{"compound": "perovskite ScYO3", "system": "+1.5% [100] uniaxial strain", "method": "HSE06", "calculated smallest direct gap [eV]": 6.257, "median energy of the optical transitions [eV]": 10.20}
{"compound": "Zr2Hf3SSe9", "space_group": "P3m1, #156", "method": "rev-vdW-DF2", "calculated smallest direct gap [eV]": 1.048}
{"compound": "C10H12N2", "space_group": "Cc", "system": "at 2 GPa", "method": "evGW@r2SCAN", "calculated smallest direct gap [eV]": 5.569}
{"compound": "Zn4RbAs3", "space_group": "P4/mmm, #123", "system": "in the unit cell of KZn4As3", "method": "r2SCAN", "calculated smallest direct gap [eV]": 0.293, "expt.": "unstrained Zn4RbAs3 (P4/mmm): band gap = 0.58 eV (polycrystal, Arrhenius fit of intrinsic resistivity above 595 K)"}
{"compound": "Zn4CdO5", "space_group": "Immm, #71", "system": "+1.5% [010] uniaxial strain", "method": "r2SCAN", "calculated smallest direct gap [eV]": 0.864}
{"compound": "Wadsley–Roth WNb12O33", "system": "(100)-plane biaxial strain: +1%", "method": "HSE06", "calculated smallest direct gap [eV]": 3.610, "energy relative to the unstrained cell [meV/atom]": 2.120, "mean in-plane stress, positive in tension [GPa]": 2.517}
{"compound": "O", "space_group": "Cmcm, #63", "method": "DD-RSH-CAM", "calculated smallest direct gap [eV]": 2.519}
{"compound": "Pb3HgS3Se", "space_group": "R3m, #160", "method": "rev-vdW-DF2", "calculated smallest direct gap [eV]": 0.605}